Computed values

[PBEsol+D3(BJ)] orthorhombic MgCdZnHgSe₄ in Pmm2: cell volume per atom = 25.5 Å³ per atom
[rev-vdW-DF2] orthorhombic HfSe₃ in Cmcm, biaxially strained by +1% in the (010) plane: cell volume per atom = 24.1 Å³ per atom
[GGA-PBEsol] hexagonal Co₃Pt in P6̄m2: cell volume per atom = 11.9 Å³ per atom
[PET-MAD-S 1.6+D3(BJ) (machine-learned potential)] monoclinic C₅H₅Cl₃GaN in P2₁/c: cell volume per atom = 14.7 Å³ per atom [measured: volume 14.96 Å³/atom (123 K, diffraction)]
[GFN1-xTB (tight binding)] orthorhombic ordered Ge₁.₅Si₀.₅C in Imm2, under 5 GPa pressure: cell volume per atom = 15.7 Å³ per atom
[GGA-PBEsol] Ti2FeIr in P4/mmm: cell volume per atom = 13.6 Å³ per atom
[r2SCAN+rVV10] tetragonal MnNb₂O₆ in P4₂/mnm: cell volume per atom = 11.6 Å³ per atom [measured: MnNb2O6 (Pbcn): volume 11.73 Å³/atom (diffraction)]
[PET-OMat-S (machine-learned potential)] orthorhombic LaFeIrSi₂ in F222, chemically ordered, F222: cell volume per atom = 17.1 Å³ per atom
[optB88-vdW] CsAgO in I4/mmm: cell volume per atom = 27.7 Å³ per atom [measured: volume 26.96 Å³/atom (diffraction)]
[PET-OMat-S (machine-learned potential)] orthorhombic Ba₂CaAs₂ in Cmc2₁: cell volume per atom = 36.7 Å³ per atom
[r²SCAN] NbAl3 in Pm-3m: cell volume per atom = 15.7 Å³ per atom
[rev-vdW-DF2] orthorhombic Se in Pnnm: cell volume per atom = 29.5 Å³ per atom [measured: Se (P21/c): volume 30.28 Å³/atom (diffraction)]